Computed values

CsAgAu2Se2 in C2/m, C2/m order with 67% unlike pairs; SevenNet-l3i5 (machine-learned potential); average volume per atom: 35.2 Å³ per atom
NpCo2Si2 in I4/mmm; DFT (LDA); average volume per atom: 13.7 Å³ per atom
FeZn7 in Fm-3m; MACE-MPA-0 (machine-learned potential); average volume per atom: 14.0 Å³ per atom
1T-titanium(IV) telluride; r2SCAN+D3(BJ); average volume per atom: 27.0 Å³ per atom [experiment: volume = 26.76 Å³/atom (diffraction)]
W4N3 in Cmmm; DFT-PBEsol; average volume per atom: 10.9 Å³ per atom
Ag2HgSnSTe3 in Cm, +0.8% biaxial strain in the (010) plane; PET-OMat-S (machine-learned potential); average volume per atom: 32.6 Å³ per atom
U3Si2B2 in I4/mmm; DFT-PBEsol; average volume per atom: 15.8 Å³ per atom
LuIrSi3 in I4mm; PET-OMat-S (machine-learned potential); average volume per atom: 16.8 Å³ per atom
PtZn7 in Fm-3m; DFT-r2SCAN; average volume per atom: 14.0 Å³ per atom
Ir3Cd7 in Im-3m, -1% biaxial strain in the (111) plane; DFT-r2SCAN; average volume per atom: 20.9 Å³ per atom
ZnLa2C2 in I4/mmm; DFT-PBEsol; average volume per atom: 19.0 Å³ per atom
Cs2TlCl5 in I4mm; LAK; average volume per atom: 36.3 Å³ per atom [experiment: Cs2TlCl5 (Pnma): volume = 32.49 Å³/atom (diffraction)]
LiCuBi2Se4 in P2/m; PET-OMat-S (machine-learned potential); average volume per atom: 23.4 Å³ per atom
CoPtIr2Ge2Si6 in Pm, -3% biaxial strain in the (001) plane; DFT-r2SCAN; average volume per atom: 15.0 Å³ per atom
Sn2SiGe2 in R3m; DFT-r2SCAN; average volume per atom: 27.0 Å³ per atom
Ti5Ni3 in Im-3m; mBEEF; average volume per atom: 13.9 Å³ per atom
Ru8Si in I4/mmm, +1.2% uniaxial strain along [110]; DFT-HSE06; average volume per atom: 13.3 Å³ per atom
C20H16 in P-1; r2SCAN+D3(BJ) (remark: doubtful: the cell isn't fully relaxed); average volume per atom: 8.9 Å³ per atom [experiment: volume = 9.36 Å³/atom (143 K, diffraction)]
Mn4CuC2As in P-6m2; DFT-r2SCAN; average volume per atom: 11.2 Å³ per atom
Ir8Ni in I4/mmm, at 10 GPa; MACE-MPA-0 (machine-learned potential); average volume per atom: 13.8 Å³ per atom
PbCdSTe in R3m, at 1 GPa; DFT-r2SCAN; average volume per atom: 26.8 Å³ per atom
Nb2Pt5Al in Pmmm; PET-OMat-S (machine-learned potential); average volume per atom: 16.0 Å³ per atom
HfAgGe2 in P4/nmm; PET-MAD-S 1.6 (machine-learned potential); average volume per atom: 17.6 Å³ per atom
Mo2ReS4Se2 in Cm, +0.75% biaxial strain in the (001) plane; r2SCAN+D3(BJ); average volume per atom: 19.0 Å³ per atom